DFT results

silica (SiO2) in P6322, #182, uniaxial strain ∥ [11-20]: -2.4%
functional: HSE06 hybrid DFT
calculated E_g: 7.37 eV
experiment: unstrained SiO2 (phase not stated): band gap = 9.0 eV (300 K)

Hf2ZrS4Te2 in P-3m1
functional: HSE06 hybrid DFT
remark: doubtful: it includes the strain energy of another functional's geometry
E_form: -1.47 eV atom⁻¹

Ta4Cu5 in I4/mmm
functional: DFT-LDA
D(E) averaged from about 0.2 eV below to about 0.2 eV above E_F: 0.636 states/eV per atom

orthorhombic nickel germanide
functional: PET-OMAD-S (machine-learned potential)
volume: 13.1 Å^3/atom
experiment: volume = 13.40 Å³/atom (diffraction)

Sn7Ga2O6 in C2/m
functional: r2SCAN meta-GGA
volume: 18.3 Å^3/atom

NiLiNO4 in Pnma, #62
functional: PBE+U
magnetic moment: 0.29 Bohr magnetons per atom

Hf3TaSe8 in P-3m1
functional: DFT-LDA
D(E) averaged from about 0.4 eV below to about 0.4 eV above E_F: 0.261 states/eV per atom

CS2 in P42/mnm, at 6 GPa
functional: HSE06+D3
effective mass of electrons: 0.65 m_e